scheelite-type barium molybdate(VI) [I41/a, No. 88], -1.5% biaxial strain in the (001) plane; DFT-PBEsol; lowest optical-branch frequency at the BZ center (negative for an imaginary mode): 71.88 cm⁻¹; ⟨ε_∞⟩: 3.695; n_avg (long-wavelength limit, mean over directions): 1.922; n_e − n_o: -0.004
Cu3GeS4 [I-42m]; DFT (r2SCAN); formation enthalpy: -0.45 eV per atom
InNbO4 [F-43m]; SevenNet-0 (machine-learned potential); average volume per atom: 30.6 Å³ per atom; vs lab value: InNbO4 (P2/c): volume = 11.96 Å³/atom (diffraction)
barium hexafluoroiridate(IV) [R-3m, No. 166]; AM05; formation enthalpy: -2.37 eV per atom
TiHfOS [P63mc, No. 186]; DFT (r2SCAN); average volume per atom: 13.1 Å³ per atom
In2Bi2STe5 [R3m, No. 160]; DFT (LDA) (remark: doubtful: it includes the strain energy of another functional's geometry); formation enthalpy: -0.26 eV per atom
SnSiO4 [P-421m, No. 113]; DFT-PBEsol (remark: doubtful: two programs disagree under PBEsol); average lattice thermal conductivity at 300 K: 14.68 W/mK; κ_L (⊥ c, 300 K): 13.13 W/mK; average lattice thermal conductivity of the isotopically pure crystal at 300 K: 15.06 W/mK
Cu2ZnGeS3Te [Cm], +3% shear strain between [001] and [010]; DFT (LDA); total energy per atom referenced to zero strain: 2.120 meV atom⁻¹; shearing stress: 1.156 GPa